C7H7NO5U in P-1 | r2SCAN+rVV10 | volume per atom 10.2 Å³/atom [measured: volume 10.60 Å³/atom (100 K, diffraction)]
orthorhombic TiCu2 in Cmcm, #63 | r2SCAN | volume per atom 13.1 Å³/atom